Simulation summary

* gas-phase ion-pair formation e⁻ + Al(CH2tBu)Cl2 → Al(CH2tBu)Cl⁺ + Cl⁻ + e⁻: B2GP-PLYP-D3(BJ)//ωB97X-D3(BJ) (remark: not checked against measurements) thermochemical threshold Eth(0 K) 7.92 eV
* Sc-doped polar orthorhombic Hf0.5Zr0.5O2 (Pca2₁) with Sc on 6.25% of cation sites and charge-compensating vacancies on 1.56% of O sites, biaxially strained (-1%) (001) film, one Hf15Zr15Sc2O63 special quasi-random supercell, monodomain state, direction 1 the long axis and direction 3 the polar axis, with P measured from fluorite: DFT (r2SCAN) (remark: not checked against measurements) stiffness coefficient C44 86 GPa, stiffness coefficient C55 88 GPa, stiffness coefficient C66 127 GPa
* amorphous In-Ga-Zn oxide (In:Ga:Zn = 2:1:2), In atom (bonded to 6 O; 3.86 Å from the defect) at interstitial H (charge -1; as H on metal; nearest metals Zn at 1.8 Å, In at 1.8 Å, Zn at 3.0 Å, Ga at 3.0 Å and In at 3.0 Å): DFT (r2SCAN) (remark: not checked against measurements; a learned potential made the glass; usually not the lowest form at this charge; includes a lasting rearrangement of the glass; without the cell's charged background, about 0.2 eV higher per unit of positive charge; with the core hole its sign may differ) initial-state In 1s binding energy relative to the average for indium in the defect-free film -0.26 eV, ΔEB(In 1s, initial state) with respect to the same site in the defect-free cell 0.02 eV
* near-interface Si dangling bond with two C and one N back-bonds at nitrided SiO2 on 4H-SiC(11-20), 0.6 Å into the 4H-SiC from interface 2, total charge 0, reaction: Si• + H2O → Si-OH + H: HISS (remark: one path at one site in one model; the bonds that change differ from those named; an end point may not be fully relaxed; not checked against measurements) ETS relative to neutral DB + H2O(g) 0.99 eV, EFS relative to neutral DB + H2O(g) 0.02 eV
* zincite (ZnO), germanium at the zinc position (GeZn), defects of charge +2 at 1 × 10²⁰ cm⁻³, no scattering by free electrons or holes: HSE06 (partly with r2SCAN force constants) + T-matrix and Boltzmann transport (remark: the same calculation in r2SCAN missed its lab check on dopants that give free carriers; the defect's scattering is probably a little low) κ_lat perpendicular to c at 300 K 41.7 W m-1 K-1, κph(300 K) along c 42.2 W m-1 K-1
* NH2/NH-terminated amorphous Si3N4 (4.3 NH2/nm², 4.3 NH/nm²), reaction [C4H10O3Si]H* + Hf(NMe2)4 → [C4H10O3Si]Hf(NMe2)3* + HNMe2 (Hf(NMe2)4 = tetrakis(dimethylamido)hafnium) at a full inhibitor layer of butyltrihydroxysilane (bound by Si(nBu)(OH)3 + NH2* → SiC4H11O3* + NH3; 3.4 per nm²), less one molecule per cell,, 1.16 nm² periodic slab, gas held at 10 Pa: transition-state theory on optB88-vdW//r2SCAN+rVV10 (remark: not checked against measurements; an unconfirmed saddle; its edge-sharing tetrahedra may be unusually reactive; one patch of a glass that a learned potential made; the reference layer relaxed to a lower form; the slab has a lower form; with estimated vibrations) Arrhenius activation energy at 250 °C, relative to the adsorbed state 0.14 eV, log10 of the surface reaction rate constant relative to the adsorbed state, k in s⁻¹, T = 250 °C 8.1, log10(k_rev/s⁻¹) at 250 °C 7.8, log10 of the probability of reaction per gas-surface collision at 250 °C 0.0
* GeO2 (space group I41/amd, No. 141): G0W0@PBEsol on r2SCAN+rVV10 geometries (remark: not checked against measurements) calculated electronic band gap 5.11 eV; vs expt.: GeO2 (rutile, P42/mnm): band gap = 4.6 eV (single crystal, spectroscopic ellipsometry)
* slab model of the orthorhombic Pca21 HfO2 (101) surface (free-standing, 5 cation layers), polar axis [001], no adsorbates: one-shot HSE06 on r2SCAN+rVV10 orbitals and geometries (remark: not checked against measurements; includes the effect of the field from its faces' net charge; it may have no barrier to the lower form; only metastable) slab energy in excess of the bulk crystal divided by the total area of both surfaces 1.971 J/m2, energy measured from that of the bulk P21/c monoclinic structure 967.2 meV per cation
* zinc-blende GaAs (space group F-43m), P on Ga's site, charge +1, 1 unpaired electron, no free-carrier scattering, 1e20 defects/cm³, 300 K, relaxation-time approximation: HSE06 (partly with r2SCAN force constants) + T-matrix and Boltzmann transport (remark: the same calculation in r2SCAN missed its lab check on dopants that give free carriers; the defect's scattering is probably a little low; leaves out scattering by the defect's spin or reorientation; from a small supercell, whose images affect the defect strongly) frequency at which the cumulative κL reaches 50% of its total 2.4 THz, MFP at the 50% point of the phonon thermal conductivity accumulation function 57 nm
* SiH3I* → SiH2I* + H* on the Si-terminated TaSi2(10-12) surface: harmonic transition-state theory on rev-vdW-DF2 (remark: this method missed its lab check on barriers; it probably has a faster way to split; the saddle is mainly another motion than the bond's breaking) 200 °C forward rate constant, log10(k/s⁻¹) 11.2, 300 °C forward rate constant, log10(k/s⁻¹) 11.4, 400 °C forward rate constant, log10(k/s⁻¹) 11.5, log10 of the reverse rate coefficient in s⁻¹ per surface site at 300 °C, for unit coverages of the reacting species 3.3, log10 of the reaction probability per gas-surface collision at 300 °C -0.8
* the reaction NH3* → NH2* + H* on Ru(0001) precovered with 2.5 acac per nm², 1.59 nm² cell, acac: acetylacetonate: harmonic transition-state theory on r2SCAN+rVV10//rev-vdW-DF2 (remark: the same calculation in rev-vdW-DF2 missed its lab check on clean surfaces' barriers; the barrier may be too high, as the path starts above the reactants' lowest state) 200 °C forward rate constant, log10(k/s⁻¹) -2.0, 300 °C forward rate constant, log10(k/s⁻¹) 0.8, 400 °C forward rate constant, log10(k/s⁻¹) 2.7, log10 of the reverse rate coefficient in s⁻¹ per surface site at 300 °C, for unit coverages of the reacting species -1.5, decadic logarithm of the reactive sticking coefficient at 300 °C in the absence of blocking by the layer -4.2
* CH3C(CH)OH* → CH3C(CH)O* + H* on the Si-terminated NiSi2(111) surface: RPBE//rev-vdW-DF2 ETS − EIS, with the adsorbed reactant as initial state 1.00 eV
* MoO(NH2)Cl2* → MoO(HCl)(NH)Cl* on the Mo/N-terminated β-Mo2N(001) surface: RPBE//rev-vdW-DF2 (remark: this method puts whole depositions too far uphill) reaction energy with each species adsorbed separately 2.41 eV
* monoclinic (P21/c) Hf0.5Zr0.5O2 with Mg on 3.12% of the cation sites and compensating vacancies on 1.56% of the O sites, clamped to the polar phase's (001) plane at -3% biaxial strain, in its own lowest orientation, one quasi-random Zr16Hf15MgO63 cell: DFT-LDA (remark: not checked against measurements) ΔE relative to the polar Pca2_1 film -28.1 meV per formula unit
* a-In-Zn-O (cation ratio In:Zn = 1:1), In atom (bonded to 5 O and 1 H; to 5 O without the defect; 1.93 Å from the defect) at interstitial H (charge -1; as H on metal; nearest metals Zn at 1.8 Å, In at 1.9 Å, Zn at 2.0 Å, Zn at 3.0 Å and In at 3.1 Å): DFT (r2SCAN) (remark: such values missed their lab check, which had only other elements; a learned potential made the glass; it may ionize in a larger cell; usually not the lowest form at this charge) ¹¹⁵In quadrupolar coupling constant C_Q -126 MHz, EFG tensor asymmetry 0.86
* gas-phase reaction BCl3(CO) → BCl3 + CO: ωB97M(2)//PBE0-D3(BJ) (remark: this method missed its lab check) ΔH_diss(298 K) of the bond -18.4 kJ mol⁻¹